Q: What does HSE06@PBE give for coccinite (mercury(II) iodide)?
A: The calculated min. direct gap is 2.057 eV.
When it is measured, the band gap is 2.15 eV (tetragonal).

Q: What does LDA give for monoclinic GeSb2SeTe3 [Cm] (remark: doubtful: the gap is so narrow that the bands may be inverted)?
A: The hole eff. mass (directional harmonic avg.) is 0.102 m₀.

Task: estimate the PET-MAD-S 1.6+D3(BJ) (machine-learned potential) result for cubic indium(III) phosphide [F-43m].
Answer: atomic volume 25.4 Å3/atom
Measurements on InP (F-43m) find a volume of 25.41 Å³/atom (diffraction).

Task: estimate the PBE result for the (100) orthorhombic GaAlP2 surface [Pmn21] (3.8 Å film).
Answer: ionization energy 5.75 eV

Q: What does PBE give for L12 MnZn3 [Pm-3m] (remark: not the ground state)?
A: The DOS within ~0.4 eV of EF is 0.570 states/eV per atom, the spin polarization ratio near the Fermi energy is -30.85 % and the largest local spin magnetic moment μ_spin is 3.001 Bohr magnetons.
In experiments on MnZn3 (α), the ordered moment is 2.5 μB (for Mn, neutron diffraction).

Task: estimate the r2SCAN+D4 result for As incorporated on the Te sublattice (As(Te)) in a sheet of copper(II) telluride (CuTe) (1 in 16).
Answer: DOS within ~0.4 eV of EF 0.350 states/eV per atom

Task: estimate the PBE+D3(BJ) result for an ultrathin sheet of hexagonal MoSSe [P63mc] (3 layers) (remark: doubtful).
Answer: ionization energy 3.83 eV

Task: estimate the PBEsol result for PdAuSn8 [C222] (remark: doubtful).
Answer: DOS within ~0.2 eV of EF 0.419 states/eV per atom